r²SCAN+rVV10 predicts that YPb2SbO6 (space group C2/m, no. 12) has a computed smallest direct gap of 2.798 eV. GW (G0W0@r²SCAN) gives Mg3ZnO4 (space group Pm-3m, no. 221) (-4.5% strain applied along the [111] axis) a computed smallest direct gap of 5.944 eV. HSE06 predicts that Mg3Cd3Se5Te (space group P3m1, no. 156) ([0001] axis strained by -2.4%, remaining dimensions unchanged) has a computed smallest direct gap of 1.485 eV, an energy relative to the unstrained cell of 3.873 meV/atom and a uniaxial stress, positive in tension of -1.805 GPa. SCAN0 predicts that wurtzite BeS (biaxially strained by +0.75% in the (11-20) plane) has a computed smallest direct gap of 7.315 eV, an energy relative to the unstrained cell of 1.201 meV/atom and a mean in-plane stress, positive in tension of 1.768 GPa. SCAN predicts that KPN2 (space group Fd-3m, no. 227) has a computed smallest direct gap of 3.210 eV. HSE06 predicts that calcite-type MgCO3 (P = 5 GPa) has a computed smallest direct gap of 7.576 eV. r2SCAN predicts that ZrHf2SSe5 (space group P3m1, no. 156) (-1.5% strain applied along the [11-20] axis) has a computed smallest direct gap of 1.103 eV. DD-r²SCANH gives BaS2 (space group I4/mcm, no. 140) a computed smallest direct gap of 3.174 eV. HSE06 gives InTaO4 (space group Cmmm, no. 65) (biaxially strained by +3% in the (001) plane) a computed smallest direct gap of 3.912 eV, an energy relative to the unstrained cell of 21.50 meV/atom and a mean in-plane stress, positive in tension of 9.263 GPa. LDA predicts that CsRbLi2Te2 (space group P4mm) has a computed smallest direct gap of 2.346 eV. HSE06 predicts that Sr2HfPtO6 (space group C2/m, no. 12) (biaxially strained by +3% in the (001) plane) has a computed smallest direct gap of 3.405 eV. evGW@r²SCAN gives In2GaAl2N5 (space group I-4m2, no. 119) a computed smallest direct gap of 2.209 eV. HSE06 predicts that ZnS (space group P42/mnm, no. 136) has a computed smallest direct gap of 3.524 eV. Experiment gives ZnS (cubic, F-43m) a band gap of 3.68 eV (298 K). HSEsol predicts that Cs2Bi2O5 (space group P1, no. 1) (-1.5% strain applied along the [100] axis) has a computed smallest direct gap of 2.422 eV. HISS+SOC predicts that Cs2KRbAu2P2 (space group Pm) has a computed smallest direct gap of 1.487 eV. DD-r²SCANH predicts that MgZnSe2 (space group R3m) has a computed smallest direct gap of 3.256 eV. HSE06 predicts that BaTe (space group Pm-3m, no. 221) (P = 6 GPa) has a computed smallest direct gap of 1.497 eV. r²SCAN0 gives As2S3 (space group Pmn21, no. 31) a computed smallest direct gap of 3.710 eV. Experiment gives As2S3 (phase not stated) a smallest direct gap of 2.9 eV (single crystal, optical absorption and reflectivity). DD-r²SCANH gives Mg2CdZn2Se5 (space group Imm2, no. 44) a computed smallest direct gap of 3.087 eV. HSE06 predicts that CdO (space group P3m1, no. 156) has a computed smallest direct gap of 1.018 eV. In the lab, CdO (rocksalt, Fm-3m) shows a smallest direct gap of 2.3 eV (optical band gap). DD-r²SCANH predicts that Si2Cl (space group R-3m, no. 166) has a computed smallest direct gap of 2.685 eV. mBJ gives HgZnSe2 (space group Pmn21, no. 31) a computed smallest direct gap of 1.067 eV. optB88-vdW gives Li4AgCl5 (space group R3m, no. 160) ([1-100] axis strained by +2%, remaining dimensions unchanged) a computed smallest direct gap of 2.699 eV. HSE06 gives HfSnS2Se2 (space group Pm, no. 6) a computed smallest direct gap of 1.191 eV. HSE06 predicts that Ba2CN2I2 (space group C2/m) has a computed smallest direct gap of 4.909 eV. PBE0 predicts that AlB2N3 (space group Cm) (-3% uniaxial strain along [100]) has a computed smallest direct gap of 5.428 eV. HSE06 gives MgHg2O3 (space group Pmm2, no. 25) a computed smallest direct gap of 0.929 eV. DSH gives YCuMo2O8 (space group P-1, no. 2) a computed smallest direct gap of 2.636 eV. optB88-vdW gives Mg2SeTe (space group R-3m) (+0.5% uniaxial strain along [1-100]) a computed smallest direct gap of 1.339 eV. r2SCAN gives InAl5P6 (space group C222, no. 21) a computed smallest direct gap of 1.979 eV. DD-RSH-CAM predicts that AlN (space group P42/mnm, no. 136) (P = 3 GPa) has a computed smallest direct gap of 6.160 eV. In experiments on AlN (F-43m), the smallest direct gap is 5.93 eV (film, spectroscopic ellipsometry). HISS predicts that SnGe2SiTe8 (space group P-4, no. 81) (remark: doubtful: it relaxed to a cell whose proportions differ from the given one's by over 8%) has a computed smallest direct gap of 1.466 eV and a hole mass (harmonic mean over directions) of 0.388 m_e.